[DFT (PBE)] Ni5Pt6Mn (#123), biaxially strained by +2% in the (001) plane: atomic volume = 13.8 Å³ per atom
[PET-OMAD-S (machine-learned potential)] Ir3PdGeSi (#51), under 9 GPa: atomic volume = 13.6 Å³ per atom
[PET-OMAD-S (machine-learned potential)] Cd2BeS2Se (P3m1): atomic volume = 22.1 Å³ per atom
[MACE-MPA-0 (machine-learned potential)] ordered Cd0.8Zn0.2O (#87): atomic volume = 12.9 Å³ per atom
[DFT (PBEsol)] In3SrLiP4 (#215): atomic volume = 25.8 Å³ per atom
[DFT (PBEsol)] MoTiCN (Pm): atomic volume = 9.8 Å³ per atom
[DFT (PBEsol)] Zr4CAs4 (I4/mmm), at 1 GPa: atomic volume = 25.5 Å³ per atom
[DFT (PBE)] ordered Ga0.25In0.75N (#6), biaxially strained by +1% in the (001) plane: atomic volume = 15.1 Å³ per atom
[r2SCAN meta-GGA] Mo2CuAl (P4/mmm): atomic volume = 14.4 Å³ per atom
[DFT (PBEsol)] Ni2RuCoGe4 (#6), -1.2% [010] uniaxial strain: atomic volume = 13.3 Å³ per atom
[vdW-DF-cx] β-SrSi2 (I41/amd): atomic volume = 22.6 Å³ per atom [expt.: volume 22.63 Å³/atom (diffraction)]
[DFT-LDA] 1T-HfS2 (P-3m1): atomic volume = 20.7 Å³ per atom
[PBE+D3(BJ)] Nb2S3Se (P3m1): atomic volume = 19.4 Å³ per atom
[DFT (PBEsol)] Mo2WTaN2 (#11), -3% [100] uniaxial strain: atomic volume = 11.8 Å³ per atom
[vdW-DF-C09] SnSeTe (#186): atomic volume = 28.3 Å³ per atom
[DFT (PBE)] AlIn2N3 (#36), under 20 GPa: atomic volume = 12.5 Å³ per atom
[PET-OMat-S (machine-learned potential)] GeSi3C3Sn (#156): atomic volume = 14.2 Å³ per atom
[DFT (PBE)] BiMnK (#129): atomic volume = 31.1 Å³ per atom
[MACE-MPA-0 (machine-learned potential)] Pt3Zn5 (Pmm2), +1.5% biaxial strain in the (001) plane: atomic volume = 15.0 Å³ per atom
[DFT (PBEsol)] TiSe (P63/mmc), +1.2% biaxial strain in the (0001) plane: atomic volume = 16.7 Å³ per atom [expt.: unstrained TiSe (P63/mmc): volume 17.06 Å³/atom (diffraction)]
[DFT-LDA] Ge2Ga2S5 (#164): atomic volume = 18.3 Å³ per atom
[DFT (PBE)] Pd3Pt3Fe2 (#99), biaxially strained by -1.5% in the (001) plane: atomic volume = 14.6 Å³ per atom
[PET-OMat-S (machine-learned potential)] SnCdSeTe (#25): atomic volume = 30.1 Å³ per atom
[PBE+D3(BJ)] HAsTe3 (#148): atomic volume = 22.6 Å³ per atom
[DFT (PBEsol)] CuCs2PBr6 (#123): atomic volume = 28.4 Å³ per atom
[r2SCAN meta-GGA] ScPdSn (F-43m): atomic volume = 21.5 Å³ per atom
[DFT (PBE)] ordered GaAs0.5Sb0.5 (#46): atomic volume = 26.9 Å³ per atom
[r2SCAN meta-GGA] anti-CdI2-type tungsten hemicarbide: atomic volume = 12.5 Å³ per atom
[DFT (PBEsol)] SnSi5 (#164): atomic volume = 22.1 Å³ per atom
[MACE-MPA-0+D3(BJ) (machine-learned potential)] ScInO3 (R3c), at 9 GPa: atomic volume = 11.8 Å³ per atom
[DFT (PBE)] ordered Sn0.5Ge0.5Te (#6), biaxially strained by +2% in the (001) plane: atomic volume = 32.4 Å³ per atom
[DFT (PBE)] PtCoGeSi (#6), biaxially strained by -0.75% in the (001) plane: atomic volume = 14.2 Å³ per atom